Compound  Symmetry  Case  Method  Remark  Result  experiment
Sr2GaVO6  Fm-3m  neutral V vacancy, 40-atom cell  DFT-LDA  doubtful: the moment doesn't fit the electron count, so bands are partly filled on this k-mesh  net magnetic moment of the simulation cell (spin only) 4.321 μ_B; largest single-site spin moment (m_max) 0.380 μ_B  -
PbLi2GeS4  I-42m, No. 121  Al incorporated on the Ge sublattice, 1 in 4  AM05  -  calculated widest gap in the density of states around EF 2.150 eV; calculated ε(lowest unoccupied) − ε(highest occupied) 0.000 eV  undoped PbLi2GeS4 (I-42m): optical gap = 2.41 eV (reported as an indirect gap, at an unstated temperature)
LiBe2  Fd-3m, No. 227  neutral Be monovacancy, 48-atom cell, Be-rich  DFT (PBE)  -  defect formation energy 1.33 eV  -
Nb2PdS3Se3  Cm, No. 8  -  r2SCAN+D3(BJ)  -  unit cell dimension a 12.22 Å; b lattice parameter 3.314 Å; unit cell dimension c 10.05 Å; theoretical density 5.621 g/cc; mean nearest-neighbour distance 2.440 Å; lattice angle β of the conventional cell 114.9 deg  -
HfZrSe2Te2  P2/m  I substituting for Te, 1 in 8  r2SCAN+rVV10  -  DOS within ~0.4 eV of EF 0.279 states/eV per atom  -
Ge3Si2C3  P3m1  (11-20) surface, 8.2 Å film  DFT (PBE)  -  mean nearest-neighbour distance 1.931 Å; extent of the slab's atomic coordinates along the surface normal 8.710 Å; closest atom–atom distance 1.357 Å  -
Zr2TiS6  -  two-dimensional crystal  hybrid DFT (HSE06)  -  calculated E_gap 1.38 eV  -
nickel(III) oxide  R-3c, No. 167  (0001)-oriented surface, 4.4 Å film  DFT (r2SCAN)  doubtful: it includes the strain energy of another functional's geometry  surface energy γ 0.95 J m-2  -
B3 titanium carbide  -  neutral C monovacancy, 32-atom cell  DFT (r2SCAN)  -  calculated widest gap in the density of states around EF 0.532 eV; calculated ε(lowest unoccupied) − ε(highest occupied) 0.000 eV  -
InGa3N4  P-43m  -  DFT (PBE)  -  polycrystalline shear modulus in the Voigt-Reuss-Hill approximation 84.74 GPa; isotropic Young's modulus in the Voigt–Reuss–Hill (VRH) scheme 215.3 GPa; formation energy referenced to the F-43m phases of InN and GaN 41.89 meV per atom; ν_VRH 0.271; Vickers hardness (empirical model) 12.80 GPa; speed of sound (longitudinal, polycrystalline) 6.601 km s⁻¹  -
WHfO4  P2_1, No. 4  (001)-oriented surface, 10.3 Å film  hybrid DFT (HSE06)  -  VBM depth below vacuum 2.77 eV  -
B27 titanium monosilicide  -  (010)-oriented surface, 9.1 Å film  DFT (PBE)  -  surface energy γ 1.90 J m-2  -